First-principles data

We ran SevenNet-l3i5 (machine-learned potential) on PtSi in No. 225 and found that its bulk modulus B is 179 GPa.
We ran DFT (r2SCAN) on W3Mo5N8 in No. 12 (+2% [001] uniaxial strain, lateral dimensions fixed) and found that its computed band-gap energy is 0.00 eV.
Experiment gives Ni (Fm-3m) a saturation moment per atom of 0.6 μB (bulk). When Ni (antiferromagnetic order between adjacent (001) planes) is calculated with optB88-vdW, the magnetic moment is 0.00 μ_B/atom.
When TiHf2O6 in No. 21 is calculated with DFT (r2SCAN), the cell volume per atom is 22.8 Å^3/atom.
In the lab, unstrained V3S4 (P63/m) shows a volume of 16.99 Å³/atom (295 K, diffraction). We ran DFT (r2SCAN) on V3S4 in No. 176 (+1.6% strain applied along the [11-20] axis) and found that its cell volume per atom is 16.7 Å^3/atom.
We ran DFT (PBE) on GeSiN2O in No. 4 and found that its effective mass of electrons is 0.42 m0.
When NaPt2 in No. 227 (with the lattice vectors of CaPt2) is calculated with DFT (r2SCAN), the density of states within about 0.2 eV of the Fermi energy is 0.397 states/eV per atom.
Experiment gives MnTe (hexagonal, P63/mmc) a hole mass of 0.47 m_e (5e+19 carriers per cm³, 77 to 240 K, p-type, from thermopower). Experiment gives unstrained MnTe (NiAs type, P63/mmc) an ordered moment of 5 μB (for Mn). We ran vdW-DF2 on MnTe in No. 36 (-0.75% strain applied along the [010] axis) and found that its orientationally averaged effective hole mass (harmonic average) is 0.756 m0 and its maximum spin magnetic moment on a single atom is 4.202 μB.